First-principles data

According to rev-vdW-DF2, 3R-molybdenum disulfide (#160) (-0.8% biaxial strain in the (0001) plane) has a V/N of 17.7 Å³/atom. When unstrained MoS2 (R3m) is measured, the volume is 17.68 Å³/atom (diffraction).
At the SCAN+rVV10 level, hexagonal intermetallic Ti6InBi (#187) shows a density of states N(E) averaged over approximately E_F ± 0.2 eV of 1.112 states/eV per atom.
At the BLYP level, RhCu5 (P4/mmm) shows a density of states N(E) averaged over approximately E_F ± 0.2 eV of 0.648 states/eV per atom.
At the HISS level, tetragonal intermetallic AlVPd2 (#123) shows a calculated energy gap of 0.00 eV.
At the LDA level, zinc blende magnesium selenide (#216) (+3% biaxial strain in the (001) plane) (remark: without LO-TO splitting) shows an ω_max(Γ) of 278 cm⁻¹.
At the HSE06+D3 level, SiHF3 (Cmc21) shows a lowest zone-centre optic mode frequency (negative when imaginary) of 23.05 cm⁻¹.
At the MACE-MPA-0 (machine-learned potential) level, trigonal cadmium tin selenide CdSn2Se3 (#164) (remark: without LO-TO splitting) shows an ω_max(Γ) of 150 cm⁻¹.
At the r²SCAN+rVV10 level, trigonal niobium tin sulfide NbSn3S8 (#164) shows a V/N of 22.7 Å³/atom.
According to PBEsol+SOC, tetragonal lanthanum cobalt lead silicide La2Co2PbSi (#99) (on the lattice of La2Co2GeSi) has a density of states N(E) averaged over approximately E_F ± 0.2 eV of 0.622 states/eV per atom, a largest local magnetic moment (spin contribution) of 0.420 μ_B and a largest magnitude of the atomic orbital moment μ_L of 0.030 μ_B.
At the rev-vdW-DF2 level, rhombohedral ordered BaS0.25Se0.75 (#166) (remark: doubtful: it includes the strain energy of another functional's geometry) shows a formation energy per atom of -2.17 eV per atom.
According to PBEsol, orthorhombic cadmium lead selenide Cd3PbSe4 (#47) has a density of states N(E) averaged over approximately E_F ± 0.2 eV of 0.127 states/eV per atom, an isotropic shear modulus μ (Hill approximation) of 29.30 GPa, an isotropic Young's modulus in the Voigt–Reuss–Hill (VRH) scheme of 76.44 GPa, a Poisson's ratio from the Hill-averaged bulk and shear moduli of 0.304, a longitudinal acoustic velocity (polycrystalline average) of 3.722 km s⁻¹ and an isotropic aggregate V_S of 1.974 km s⁻¹.
According to r2SCAN, LiScAlBiO6 (R3) (-3% uniaxial strain along [1-100]) has a calculated energy gap of 1.80 eV.
According to RPA@r²SCAN, tetragonal intermetallic TaPt2Al (#123) has a formation energy per atom of -0.81 eV per atom.
At the LDA level, Ru2PtNi (Cmmm) (+0.8% biaxial strain in the (100) plane) shows a density of states N(E) averaged over approximately E_F ± 0.2 eV of 1.472 states/eV per atom, a mean Fermi speed of 3.581 10⁵ m/s, a strain energy per atom of 2.512 meV per atom and a mean in-plane stress (negative in compression) of 3.791 GPa.
At the r²SCAN+D3(BJ) level, HHgCl3 (P-1) (at 1.5 GPa) shows a V/N of 22.3 Å³/atom.
At the SevenNet-l3i5 (machine-learned potential) level, orthorhombic Al2As4In3N (#44) shows a lowest zone-centre optic mode frequency (negative when imaginary) of 50.20 cm⁻¹.